Computed values

Compound & Symmetry & Case & Theory & Remark & Result & lab value \\
\hline
CuZnSe2 & R3m & (11-20) surface, 3.9 Å film & GGA-PBEsol & - & work function 5.76 eV & - \\
bismuth orthovanadate & Pbcn & neutral antisite bismuth on the vanadium sublattice, 48-atom cell, from the pure elements & r2SCAN meta-GGA & doubtful: it includes the strain energy of another functional's geometry & formation energy 7.15 eV & - \\
L10 PtPd & P4/mmm & neutral Pd-on-Pt antisite, under -0.5% of biaxial strain in the (001) plane, 32-atom cell & DFT-LDA & doubtful & density of states within about 0.4 eV of the Fermi level 1.499 states/eV per atom & - \\
tantalum tungsten sulfide (TaWS$_4$) & - & atomically thin sheet & r2SCAN meta-GGA & - & density of states within about 0.4 eV of the Fermi level 0.359 states/eV per atom & - \\
Ge4Si & C2/m & (100) surface, 17.2 Å film, hydrogen-capped & vdW-DF & - & computed band gap 0.83 eV & bulk Ge0.8Si0.2 (alloy, Fd-3m): band gap = 0.86 eV (single crystal) \\
WMoGeSi$_3$ & Amm2 & - & PBE+rVV10L & - & computed band gap 0.00 eV & - \\
fcc platinum(001) surface & - & 15.9 Å film & SevenNet-l3i5 (machine-learned potential) & - & surface energy 1.63 J/m2 & Pt (Fm-3m): mean surface energy = 2.28 J/m² (polycrystal) \\
Hf3ZrS8 & C2/m & neutral S vacancy (site 4 of 4), 24-atom cell, from the pure elements & GGA-PBE & doubtful: it includes the strain energy of another functional's geometry & formation energy 3.47 eV & - \\
YTaBr$_3$Cl$_5$ & P1 & - & SevenNet-l3i5+D3(BJ) (machine-learned potential) & - & shear modulus (Hill average) 4.79 GPa; Young's modulus (Hill average) 12.60 GPa; highest zone-centre vibration of the computed cell 402.2 cm⁻¹; energy of mixing from YTaCl8 and YTaBr8 in the P2 structure -9.929 meV/atom; Poisson's ratio (Hill average) 0.315 & - \\
ordered In$_{1.5}$Ga$_{0.5}$O$_3$ & R3 & scandium-on-indium substitution (site 1 of 3), 1 in 12 & GGA-PBEsol & - & lattice constant a 5.382 Å; lattice constant c 14.21 Å; mean distance from the doped site to its 6 nearest neighbours 2.139 Å; change in volume per atom -0.507 % & - \\
ordered Sb$_2$S$_{1.5}$Te$_{1.5}$ & - & chlorine-on-sulfur substitution (5-fold site) in a sheet, 1 in 6 & GGA-PBE & doubtful & net spin moment of the cell 0.313 μB; largest spin moment on one atom 0.019 μB & - \\
carborundum & P3m1 & - & r2SCAN meta-GGA & - & lattice constant a 3.077 Å; lattice constant c 12.59 Å & - \\
copper chromium disulfide(11$\bar{2}$0) surface & R3m & 5.2 Å film & GGA-PBEsol & - & largest spin moment on one atom 2.727 μB & - \\
CoNiIn2 & P4/mmm & (110) surface, 6.6 Å film & GGA-PBEsol & - & density of states within about 0.2 eV of the Fermi level 0.779 states/eV per atom; spin polarisation near the Fermi level -19.43 %; largest spin moment on one atom 0.625 μB & - \\
w-boron nitride(10$\bar{1}$0) surface & - & 8.8 Å film & r2SCAN meta-GGA & - & ionization potential 6.56 eV & - \\
4H-cadmium(II) iodide & - & - & PBE+D3(BJ) & - & lattice constant a 4.244 Å; lattice constant c 13.63 Å; density 5.723 g/cm³; mean distance to the nearest neighbour 3.000 Å; mean spacing of the layers 6.813 Å & a = 4.25 Å (C27 type), density = 5.67 g/cm³ \\
intermetallic Au$_4$Cu(001) surface & C2/m & 5.8 Å film & GGA-PBE & - & surface energy 0.72 J/m2 & Cu0.2Au0.8 (alloy): mean surface energy = 1.14 J/m² (1123 K) \\
manganese distannide(101) surface & I4/mcm & 8.2 Å film & r2SCAN meta-GGA & - & magnetic moment 1.00 μB/atom & - \\
ordered Sb$_2$Te$_{1.5}$Se$_{1.5}$ & Cm & - & MACE-MPA-0 (machine-learned potential) & - & formation energy -0.21 eV/atom & - \\
intermetallic La$_2$Pt$_4$Ga$_3$Al$_3$ & P6/mmm & - & revTPSS & - & density of states within about 0.4 eV of the Fermi level 0.408 states/eV per atom & - \\
LiFeP & P4/nmm & (100) surface, 9.2 Å film & WC & doubtful & work function 4.30 eV & - \\
3R-indium(II) selenide & - & atomically thin sheet, 2 layers & HSE06@PBE & - & electron affinity 4.32 eV & InSe (layered, R3m): electron affinity = 4.45 eV (few layers) \\
barium platinum phosphide (BaPtP) & P2$_1$3 & tellurium-on-phosphorus substitution, 12.5% Te & r2SCAN meta-GGA & - & lattice constant a 6.647 Å; mean distance from the doped site to its 3 nearest neighbours 2.735 Å; change in volume per atom 3.677 % & - \\
Cd$_2$Zn$_2$SiGeS$_8$ & C2/m & antimony-on-germanium substitution, 1 in 4 & r2SCAN meta-GGA & doubtful: the moment doesn't fit the electron count, so bands are partly filled on this k-mesh & computed widest gap near the Fermi level 0.362 eV; computed gap between filled and empty levels 0.000 eV & - \\